Calculations on Rh$_4$Ru$_5$ (space group I4/mmm) with DFT-r2SCAN yield a mean atomic volume of 13.7 Å3/atom.
With r2SCAN+rVV10, we obtain for PtVMoS$_6$ (space group Cm) (at 1 gigapascals) a mean atomic volume of 17.4 Å3/atom.
In the lab, SbNS2Cl6 (Immm) at ambient pressure shows a volume of 26.22 Å³/atom (diffraction). With HSE06+D3, we obtain for SbNS2Cl6 (space group Immm) (at 2 GPa) a mean atomic volume of 23.9 Å3/atom.
Calculations on Ba$_2$OHI (space group P$\bar{1}$) (P$\bar{1}$-ordered, unlike-pair fraction 57%) with DFT-r2SCAN yield a mean atomic volume of 29.3 Å3/atom.
Calculations on CdHg$_3$S$_2$Te$_2$ (space group R3m) with DFT-r2SCAN yield a mean atomic volume of 30.6 Å3/atom.
Calculations on Pb$_3$BeSSe$_3$ (space group Cm) with DFT-r2SCAN yield a mean atomic volume of 27.8 Å3/atom.
As measured, C10H10Br2O2 (Cc) has a volume of 11.84 Å³/atom (295 K, diffraction). With PET-OMAD-S+D3(BJ) (machine-learned potential), we obtain for C$_{10}$H$_{10}$Br$_2$O$_2$ (space group Cc) a mean atomic volume of 10.6 Å3/atom.
Calculations on Ga2S2Te (space group I41md) (+0.5% uniaxial strain along [100]) with SevenNet-l3i5 (machine-learned potential) yield a mean atomic volume of 27.2 Å3/atom.
Calculations on SrSiVSbO$_8$ (space group P3) with DFT-PBEsol yield a mean atomic volume of 12.9 Å3/atom.
With PET-OMat-S (machine-learned potential), we obtain for VAl$_4$ (space group I4/m) a mean atomic volume of 15.4 Å3/atom.
With GAM, we obtain for Zr$_5$Ni$_2$Pt (space group P$\bar{4}$m2) a mean atomic volume of 18.8 Å3/atom.
Calculations on Fe$_2$Co$_3$ (space group P3m1) (uniaxial [0001] strain of -2%) with EAM (force field) yield a mean atomic volume of 11.2 Å3/atom.
Calculations on Hg4Zn3Te7 (space group R3m) (R3m order with 43% unlike pairs) with Stillinger-Weber (force field) yield a mean atomic volume of 31.3 Å3/atom.
Calculations on Cd$_3$HgS$_4$ (space group R3m) with DFT-HSE06 yield a mean atomic volume of 25.7 Å3/atom.
Calculations on Sn$_2$Ge$_2$Si$_3$ (space group R3m) (-1.6% isotropic strain within the (0001) plane) with GFN1-xTB (tight binding) yield a mean atomic volume of 25.0 Å3/atom.
With rev-vdW-DF2, we obtain for Ga2TeSe (space group P63mc) a mean atomic volume of 27.9 Å3/atom.
With SevenNet-0 (machine-learned potential), we obtain for Zr$_2$Rh (space group I4/mmm) a mean atomic volume of 19.6 Å3/atom.
With BEEF-vdW, we obtain for Ir4Pt6Ni2CuAu3 (space group P1) (at 6 GPa) a mean atomic volume of 14.9 Å3/atom.
With DFT-r2SCAN, we obtain for In$_2$Ge$_5$ (space group R$\bar{3}$m) a mean atomic volume of 21.8 Å3/atom.
Calculations on Fe6IrAl (space group R-3m) with DFT-PBEsol yield a mean atomic volume of 11.8 Å3/atom.
Calculations on Sc$_4$AsSe$_4$ (space group C2/m) with MS1 yield a mean atomic volume of 22.9 Å3/atom.
Calculations on orthorhombic Cs3KRb2O6 (space group Imm2) ((001)-plane biaxial strain: +1.2%) with DFT-HSE06 yield a mean atomic volume of 24.9 Å3/atom.
With N12, we obtain for Cd$_3$Mg$_3$S$_2$Se$_4$ (space group P3m1) a mean atomic volume of 25.8 Å3/atom.
Calculations on Ni$_4$Ru$_3$Al (space group Pmmm) (+0.75% isotropic strain within the (001) plane) with DFT-PBEsol yield a mean atomic volume of 12.0 Å3/atom.
Experiment gives TiRu (Pm-3m) a volume of 14.47 Å³/atom (diffraction). Calculations on TiRu (space group Imma) with PET-OMat-S (machine-learned potential) yield a mean atomic volume of 14.8 Å3/atom.
With DFT-PBEsol, we obtain for BaMg$_2$LaFe (space group P4/mmm) (+2% isotropic strain within the (001) plane) a mean atomic volume of 28.2 Å3/atom.
Calculations on Ca$_2$Zn$_4$AlSi$_3$ (space group C222) with PET-OMat-S (machine-learned potential) yield a mean atomic volume of 18.5 Å3/atom.
With DFT-r2SCAN, we obtain for YNi$_2$Sb (space group P6$_3$/mmc) a mean atomic volume of 17.5 Å3/atom.
Calculations on Sc$_2$InS (space group R$\bar{3}$m) (uniaxial [1$\bar{1}$00] strain of -1.5%) with DFT-PBEsol yield a mean atomic volume of 20.1 Å3/atom.
Experiment gives SF6 (C2/m) a volume of 12.64 Å³/atom (diffraction). With r2SCAN+D3(BJ), we obtain for bcc SF6 (space group Im-3m) (remark: doubtful: two programs disagree under rev-vdW-DF2) a mean atomic volume of 13.1 Å3/atom.
With OFR2, we obtain for Ni2SnSb (space group P-6m2) a mean atomic volume of 16.8 Å3/atom.
Calculations on Cd$_4$SSe$_2$Te (space group P$\bar{4}$m2) (uniaxial [001] strain of +0.5%) with DFT-HSE06 yield a mean atomic volume of 29.6 Å3/atom.